Simulation summary

Crystal & Symmetry & Theory & Result & experiment \\
\hline
MgCdZn$_2$Te$_4$ & #38 & r²SCAN & m$_h$* (harmonic average over directions) 0.281 mₑ & - \\
HgTe & P42/mnm & HSEsol & calculated band gap 0.0 eV & HgTe (F-43m): band gap 0 eV (a semimetal, at an unstated temperature) \\
ordered RuGe$_{0.25}$Si$_{0.75}$ & #146 & GGA-PBEsol & VRH shear modulus G 105.2 GPa; Young's modulus E in the Hill approximation 272.3 GPa; C$_{11}$ 380.2 GPa; C$_{12}$ 153.2 GPa; C$_{13}$ 130.2 GPa & - \\
magnesite (MgCO3) & R-3c & GGA-PBEsol & minimum optical phonon frequency ω$_{min}$ at the Γ point (imaginary modes negative) 213.2 1/cm; lattice thermal conductivity at 300 K, averaged over x, y and z 15.72 W/(m·K); phonon thermal conductivity κ$_{ph}$ in the plane normal to c at 300 K 15.72 W/(m·K); c-axis κ$_{lat}$ at 300 K 15.73 W/(m·K); κ$_l$,avg (300 K, no isotope scattering) 16.06 W/(m·K) & thermal conductivity 5.83 W/(m K) (magnesite, polycrystal, 298 K, average over crystal orientations), thermal conductivity 5.83 W/(m K) (magnesite), thermal conductivity 7.32 W/(m K) (polycrystal, 99% dense, 308 K, steady state) \\